{"formula": "monoclinic potassium lithium magnesium oxide (KLiMg3O4)", "sg": "Cm", "xc": "r2SCAN", "volume per atom [Å^3/atom]": 12.2}
{"formula": "NaLaZr2O6", "sg": "Pmn21", "xc": "MACE-MPA-0 (machine-learned potential)", "volume per atom [Å^3/atom]": 13.9}
{"formula": "tetragonal intermetallic Mo4IrRhCo2", "sg": "P4/mmm", "xc": "PBEsol", "volume per atom [Å^3/atom]": 13.5}
{"formula": "monoclinic ordered Sb2Se0.5S0.5Te2", "sg": "Pm", "xc": "HSE06+D3", "volume per atom [Å^3/atom]": 30.4}
{"formula": "WIrNi2", "sg": "I4/mmm", "xc": "PBEsol", "volume per atom [Å^3/atom]": 12.6}
{"formula": "tetragonal intermetallic Ni3PdPt4Pb4", "sg": "I4mm", "case": "+3% biaxial strain in the (100) plane", "xc": "PBEsol", "volume per atom [Å^3/atom]": 17.5}
{"formula": "tetragonal intermetallic MgSc2Co", "sg": "P4/mmm", "xc": "r2SCAN", "volume per atom [Å^3/atom]": 19.8}
{"formula": "triclinic C7H5Br2NO2", "sg": "P-1", "case": "at 1.5 GPa", "xc": "rVV10", "volume per atom [Å^3/atom]": 11.1, "experiment": "C7H5Br2NO2 (P-1) at ambient pressure: volume = 12.35 Å³/atom (293 K, diffraction)"}
{"formula": "tetragonal Cs1 O1 S2 V2", "sg": "P4/mmm", "xc": "MACE-MPA-0 (machine-learned potential)", "volume per atom [Å^3/atom]": 20.9}
{"formula": "orthorhombic europium cobalt germanide (Eu2Co3Ge5)", "sg": "Ibam", "xc": "PBE+U", "volume per atom [Å^3/atom]": 17.4}
{"formula": "orthorhombic iron nickel boride (FeNi2B)", "sg": "Pnma", "case": "+1% biaxial strain in the (001) plane", "xc": "PBEsol", "volume per atom [Å^3/atom]": 9.4}
{"formula": "trigonal Cl1 Eu2 H3", "sg": "P-3m1", "xc": "HSE06", "volume per atom [Å^3/atom]": 16.1}
{"formula": "monoclinic ordered In0.25Ga0.75P0.5As0.5", "sg": "Cm", "xc": "LDA", "volume per atom [Å^3/atom]": 22.5}
{"formula": "CrB-type LaGa", "xc": "r2SCAN", "volume per atom [Å^3/atom]": 28.0}
{"formula": "Cs2Rh2NiS4", "sg": "Cmme", "case": "-0.8% biaxial strain in the (001) plane", "xc": "PBEsol", "volume per atom [Å^3/atom]": 24.0}
{"formula": "orthorhombic titanium rhenium silicide (Ti3Re4Si)", "sg": "Pmmm", "xc": "PET-OMat-S (machine-learned potential)", "volume per atom [Å^3/atom]": 14.7}
{"formula": "triclinic C18H16Cl2N4Pd", "sg": "P-1", "case": "at 0.5 GPa", "xc": "r2SCAN+D3(BJ)", "volume per atom [Å^3/atom]": 9.9, "experiment": "C18H16Cl2N4Pd (P-1) at ambient pressure: volume = 10.46 Å³/atom (100 K, diffraction)"}
{"formula": "orthorhombic calcium copper oxide (CaCuO2)", "sg": "Cmmm", "case": "at 12 GPa", "xc": "r2SCAN", "volume per atom [Å^3/atom]": 10.8}
{"formula": "trigonal intermetallic TiAgAl3", "sg": "P3m1", "xc": "PBEsol", "volume per atom [Å^3/atom]": 17.8}
{"formula": "orthorhombic ordered SnS0.2Te0.8", "sg": "Imm2", "case": "+1.5% biaxial strain in the (100) plane", "xc": "PET-MAD-S 1.6 (machine-learned potential)", "volume per atom [Å^3/atom]": 32.3}
{"formula": "orthorhombic magnesium yttrium telluride (Mg3YTe4)", "sg": "Cmmm", "xc": "LDA", "volume per atom [Å^3/atom]": 26.2}
{"formula": "rhombohedral platinum nickel germanide (PtNi2Ge4)", "sg": "R-3m", "case": "-1.2% biaxial strain in the (0001) plane", "xc": "LDA", "volume per atom [Å^3/atom]": 14.5}
{"formula": "tetragonal intermetallic CoAu7", "sg": "I4/mmm", "xc": "PET-OMat-S (machine-learned potential)", "remark": "not the ground state", "volume per atom [Å^3/atom]": 17.2}
{"formula": "hexagonal gadolinium oxide (Gd2O3)", "sg": "P63/mmc", "xc": "r2SCAN", "volume per atom [Å^3/atom]": 16.0, "experiment": "Gd2O3 (Ia-3): volume = 15.70 Å³/atom (diffraction)"}
{"formula": "body-centered tetragonal NbO2", "sg": "I41/a", "case": "+1% biaxial strain in the (001) plane", "xc": "HSE06", "volume per atom [Å^3/atom]": 11.8, "experiment": "unstrained NbO2 (I41/a): volume = 11.69 Å³/atom (diffraction)"}
{"formula": "tetragonal intermetallic BaMg2LaMn", "sg": "P4/mmm", "xc": "AM05", "volume per atom [Å^3/atom]": 29.0}
{"formula": "Cd5S2Se3", "sg": "I4/mmm", "case": "-3.6% uniaxial strain along [001]", "xc": "r2SCAN", "volume per atom [Å^3/atom]": 21.7}
{"formula": "tetragonal Ge1 O3 Ti1", "sg": "P4mm", "case": "at 4 GPa", "xc": "SCAN", "volume per atom [Å^3/atom]": 11.9}
{"formula": "rhombohedral As1 Ga4 In3 P6", "sg": "R3m", "xc": "r2SCAN", "volume per atom [Å^3/atom]": 22.9}
{"formula": "trigonal C8 Si5 Ti3", "sg": "P3m1", "case": "-1% biaxial strain in the (11-20) plane", "xc": "HSE06", "volume per atom [Å^3/atom]": 11.1}
{"formula": "tetragonal beryllium manganese telluride (BeMnTe2)", "sg": "I-42d", "xc": "SevenNet-0 (machine-learned potential)", "volume per atom [Å^3/atom]": 27.5}
{"formula": "monoclinic ordered Zn0.2Cd0.2Hg0.6S0.4Te0.6", "sg": "Pm", "xc": "r2SCAN", "volume per atom [Å^3/atom]": 30.0}